r²SCAN+rVV10 run on TmCl2F (Immm) finished: density = 4.56 g/cm³, energy above competing phases = 35 meV/atom
the study of a defect (r²SCAN+rVV10, against HSE06's band edges) run on zinc-blende InP (F-43m), Co on In's site finished: defect's formation energy in mid-gap, under the growth that favours it = 1.72 eV
DFT-r2SCAN run on Cu3AsTe4(111) surface (I-42m) finished: surface energy = 0.33 J/m²
DFT-r2SCAN run on SrMg4Ag(150) surface (Cmcm) finished: adsorption energy of whole H2 in r2SCAN = -0.07 eV
DFT-r2SCAN run on V9Te8 (P1) finished: density = 6.27 g/cm³, energy above competing phases = 67 meV/atom, cohesive energy = 4.07 eV/atom
HSE06 (on a learned potential's structures, which DFT didn't relax again where its forces were small, with any size correction from that potential's own relaxations, and in HSE06's lattice) run on NaGeTaO5 (C2/c) finished: migration barrier for interstitial Cu along the easiest path, by HSE06 = 0.276 eV
DFT-r2SCAN run on Sr5Ti2N6 (C2/c), neutral N vacancy, N-rich finished: defect formation energy = 3.44 eV
DFT-r2SCAN run on Hf2Fe3Si(10-12) surface (P63/mmc) finished: surface energy = 2.63 J/m²
the study of doping limits (r²SCAN, against HSE06's band edges) run on ZnAl2GeN4 (I-42m) finished: n-type doping limit below the conduction-band bottom = 1.147 eV, p-type doping limit above the valence-band top = 2.06 eV
HSE06 with spin-orbit coupling where it matters, at 300 K run on InGa3N4 (Cm) finished: density-of-states mass of the holes in HSE06 = 1.32 mₑ
DFT-r2SCAN run on FeGa8(BF3)(BF4)7(10-1) surface (P1) (remark: perhaps lowered by a distortion) finished: surface energy = 0.17 J/m²
DFT-r2SCAN run on Cu2CdTiSeS3 (Cm) finished: energy of formation = -0.82 eV per atom
DFT-HSE06 run on La2NbO5 (C2/m) finished: net moment = 0.00 μB per atom
a hybrid's calculation of manganese's light (HSE06 ΔSCF on r²SCAN+U's structure, scaled to measurement) run on calcium monoaluminate (CaAl2O4) (P21) finished: energy of Mn²⁺'s emission = 2.134 eV
DFT-r2SCAN run on PbLaCuS3 (Pnma) finished: elongation of the equilibrium shape = 1.14, flatness of the equilibrium shape = 1.04, share of the equilibrium shape on its main form of face = 29 %, mean surface energy of the equilibrium shape = 0.433 J/m², formation energy of a 5 nm particle = -1.262 eV per atom, sphericity of the equilibrium shape = 0.90
r²SCAN+rVV10 run on double perovskite Sr2YSbO6(001) surface (remark: from the mean of two faces 1.2 eV apart; about 1.5 eV more on a face of like energy) finished: semilocal electron affinity = 0.46 eV, semilocal ionisation energy = 5.29 eV
DFT-HSE06 run on Mg2AlAsN4 (Pmn21) finished: calculated band gap = 4.04 eV
DFT (LDA) run on YMgGe (P-62m) finished: volume = 20.8 Å³ per atom
DFT-HSE06 run on Ba5Sb4 (Cmce) finished: calculated band gap = 0.73 eV
DFT-r2SCAN run on LaYO2(O2) (Cm) finished: density = 5.71 g/cm³, energy above competing phases = 29 meV/atom, cohesive energy = 6.38 eV/atom
DFT-r2SCAN run on Hf2CuP (P21/m) finished: calculated band gap = 0.00 eV
BEEF-vdW, on RPBE's structures run on L12 LaPd3(111) surface, slab: large finished: adsorption energy of H by BEEF-vdW = -0.44 eV, adsorption energy of S by BEEF-vdW = -1.92 eV, adsorption energy of H less that of S by BEEF-vdW = 1.48 eV
DFT-r2SCAN run on L10 NiPt, ISPIN = 1 finished: density = 16.31 g/cm³, cohesive energy = 5.23 eV/atom, states at Fermi level = 1.88 per eV per atom
r²SCAN+rVV10 run on BaCu2Se2 (Pnma) finished: energy of the cheapest swap of two unlike atoms = 3.68 eV
DFT-r2SCAN run on YPd5Al2 (I4/mmm), (116) surface finished: surface energy = 1.65 J/m²
G0W0@r²SCAN (with r²SCAN's spin-orbit coupling added) run on AgCd2AlTe4 (I-42m) finished: calculated least direct gap by G0W0 with spin-orbit coupling = 1.81 eV, calculated excess of the least direct gap over the band gap by G0W0 with spin-orbit coupling = 0.00 eV
a search for surface states (r²SCAN) run on Ge6SiO8 (F-43m) (remark: the crystal distorts in a learned potential) finished: calculated reach of empty surface states into the gap = 0.11 eV, calculated reach of filled surface states into the gap = 0.12 eV, calculated part of the gap that surface states fill = 0.23 eV
r²SCAN+rVV10 run on MnPdTe4 (C2/m) finished: energy of formation = -0.35 eV per atom
r²SCAN+rVV10 run on NiC4O4 (Pa-3) finished: net moment = 0.00 μB per atom
DFT-r2SCAN run on Cu2HgSnSe3S(100) surface (Cm) finished: surface energy = 0.39 J/m²
DFT-r2SCAN run on rammelsbergite (nickel diarsenide) finished: energy of formation = -0.28 eV per atom
DFT-r2SCAN run on Pd3Pb2S2 (R-3m) finished: bulk modulus = 67 GPa